Simulation summary

With MACE-MPA-0 (machine-learned potential), we obtain for diamond-structure metallic lead (remark: without LO-TO splitting) a top zone-centre optical mode of 96 cm-1.

Calculations on trigonal ordered Ga0.5Al0.5N (space group P3m1, trigonal) with DFT-PBEsol yield a cell parameter a of 3.146 angstrom, a c-axis lattice parameter of 20.37 angstrom, a density of 4.743 g/cm3 and a nearest-neighbor distance averaged over all atoms of 1.910 angstrom.

With SevenNet-l3i5 (machine-learned potential), we obtain for FeSi-type ruthenium monosilicide (space group P213, cubic) an atomic volume of 13.4 Å^3/atom.

Calculations on orthorhombic ordered In0.5Ga0.5As0.25P0.75 (space group Imm2, orthorhombic) (at p = 0.5 GPa) with DFT-r2SCAN yield a cell parameter a of 5.120 angstrom, a cell parameter along the b axis of 5.112 angstrom, a c-axis lattice parameter of 12.66 angstrom, a density of 5.380 g/cm3, a nearest-neighbor distance averaged over all atoms of 2.490 angstrom and a ⟨d_NN⟩ (P site, 5-fold coordination) of 2.609 angstrom.

With SevenNet-l3i5 (machine-learned potential), we obtain for tetragonal As2 Ba1 Pd2 (space group I4/mmm, tetragonal) (C2/m before relaxation) a heat of formation of -0.80 eV/atom.

With DFT-PBE, we obtain for monoclinic Ir2 Ni1 Pt1 Si4 (space group Pm, monoclinic) (-1% biaxial strain parallel to (001)) an electronic density of states near the Fermi level (within about 0.2 eV) of 0.198 states/eV per atom.

With DFT-r2SCAN, we obtain for orthorhombic ordered Sn0.5Si1.5GeC (space group Pmm2, orthorhombic) (+1.6% biaxial strain parallel to (001)) (remark: doubtful) a strain energy of 1.030 meV/atom.

With SevenNet-0 (machine-learned potential), we obtain for cubic Cl6 Nb1 Zr1 (space group Fm-3m, cubic) an atomic volume of 31.0 Å^3/atom.

With DFT-PBE, we obtain for SrBaZr2O6 (space group Fm-3m) (on the lattice of SrBaTi2O6) a nearest-neighbor distance averaged over all atoms of 2.156 angstrom and a ⟨d_NN⟩ (Zr site, 6-fold coordination) of 1.991 angstrom.

With DFT-PBE, we obtain for delafossite YCuO2 (space group R-3m, rhombohedral) (+0.5% [0001] uniaxial strain) a lowest zone-center optical phonon frequency (negative if imaginary) of 121.1 cm-1.

Calculations on monoclinic Pt1 S4 Zr1 (space group P2/m, monoclinic) (ε_biax = +1.6% in the (100) plane, all other strains zero) with PBE+D3(BJ) yield a lowest zone-center optical phonon frequency (negative if imaginary) of -117.5 cm-1.

Calculations on quartz (silicon dioxide) (space group P3221, trigonal) (at p = 6 GPa) with DFT-PBE yield an atomic volume of 11.7 Å^3/atom. In experiments on SiO2 (P3221) at ambient pressure, the volume is 12.58 Å³/atom (298 K, diffraction).

With GW (G₀W₀@PBE), we obtain for β-carborundum (+3% strain along [110], no Poisson relaxation) a calculated smallest direct gap of 5.262 eV. In the lab, unstrained SiC (cubic, F-43m) shows a smallest direct gap of 6.0 eV (300 K).

With DFT-PBE, we obtain for cubic ordered AlSb0.75As0.25 (space group P-43m, cubic) (remark: doubtful) a static k value of 13.4.

With DFT-PBE, we obtain for Rb4FeBi2 (space group P63/mmc) a maximum local spin moment of 3.120 μB.

With DFT-PBEsol, we obtain for trigonal Ga2 In1 P3 (space group P3m1, trigonal) (+1.5% biaxial strain parallel to (0001)) an atomic volume of 22.3 Å^3/atom.

With DFT-PBEsol, we obtain for InGaAlP3 (space group Cm) (-0.8% biaxial strain in the (100) plane) a conduction-band effective mass of 0.34 m_0.

Calculations on orthorhombic barium titanium oxide (space group Amm2, orthorhombic) (+3% strain along [010], no Poisson relaxation) with HSEsol yield a calculated bandgap energy of 3.91 eV. Measurements on unstrained BaTiO3 (P4mm) find a band gap of 3.3 eV.

Calculations on tetragonal C8 Si5 Ta3 (space group P-4, tetragonal) with PET-OMAD-S (machine-learned potential) yield a G_H of 83.79 GPa, a Young's modulus E in the Hill approximation of 220.5 GPa, a single-crystal elastic constant C11 of 292.4 GPa, a single-crystal elastic constant C12 of 154.7 GPa, a single-crystal elastic constant C13 of 153.9 GPa and a single-crystal elastic constant C33 of 288.6 GPa.

With r²SCAN+D3(BJ), we obtain for monoclinic Bi1 K1 O6 Sn2 (space group C2/m, monoclinic) (remark: without LO-TO splitting) a top zone-centre optical mode of 743 cm-1.

Calculations on cubic Ag1 Co1 Cs2 F6 (space group Fm-3m, cubic) with DFT-PBEsol yield a calculated bandgap energy of 0.00 eV.

With DFT-PBE, we obtain for Pb2ZrTiO6 (space group Pmm2) a heat of formation of -2.39 eV/atom.

With DFT-PBEsol, we obtain for K2PbAs2 (space group Ibam) a calculated bandgap energy of 0.44 eV.

With rev-vdW-DF2, we obtain for brucite-type H2CdO2 an atomic volume of 10.0 Å^3/atom. Measurements on H2CdO2 (Cm) find a volume of 9.85 Å³/atom (diffraction).

Calculations on monoclinic F1 N1 Os2 P2 (space group Pc, monoclinic) with DFT (LDA) yield an atomic volume of 12.6 Å^3/atom.

Calculations on nickel with DFT-PBE yield an electronic density of states near the Fermi level (within about 0.2 eV) of 1.684 states/eV per atom, an average band velocity magnitude at E_F of 2.782 10⁵ m/s, a spin polarization ratio near the Fermi energy of -79.32 %, a G_H of 92.77 GPa, a Young's modulus E in the Hill approximation of 240.2 GPa and a single-crystal elastic constant C11 of 270.8 GPa. As measured, it has a shear modulus of 77 GPa (approximate), a Young's modulus of 210 GPa (fcc) and a C11 of 248.1 GPa (single crystal, 300 K).

Calculations on trigonal As1 Bi1 Mn1 Ti1 (space group P3m1, trigonal) (lattice fixed to that of MnTiAsSb) with DFT-PBE yield a calculated bandgap energy of 0.00 eV.

With DFT-PBEsol, we obtain for orthorhombic O5 Ta1 W1 (space group Amm2, orthorhombic) (+3% biaxial strain parallel to (100)) an atomic volume of 14.3 Å^3/atom.

Calculations on tetragonal As2 Ba1 Co1 Pd1 (space group I-4m2, tetragonal) with DFT-PBEsol (remark: not the ground state) yield a density of 7.327 g/cm3, a nearest-neighbor distance averaged over all atoms of 2.616 angstrom, a cell parameter a of 4.092 angstrom, a c-axis lattice parameter of 12.25 angstrom and a ⟨d_NN⟩ (Pd site, 4-fold coordination) of 2.422 angstrom.

Calculations on a two-dimensional crystal of Se1 Te1 W1 with DFT-PBEsol yield a cell parameter a of 3.392 angstrom, a cell parameter along the b axis of 5.859 angstrom, a nearest-neighbor distance averaged over all atoms of 2.587 angstrom, a thickness d from the bottommost to the topmost atom of 3.678 angstrom, a shortest Se–X distance (X in the first shell) of 2.521 angstrom and a longest Se–neighbour distance in the first coordination sphere of 2.538 angstrom.

With DFT-PBE, we obtain for monoclinic Cr3 Dy2 Ge12 Mn9 (space group P2, monoclinic) a heat of formation of -0.27 eV/atom.

Calculations on BiTaO4 (space group Cmmm) with MACE-MPA-0+D3(BJ) (machine-learned potential) yield an atomic volume of 14.3 Å^3/atom. When BiTaO4 (Pnna) is measured, the volume is 13.72 Å³/atom (diffraction).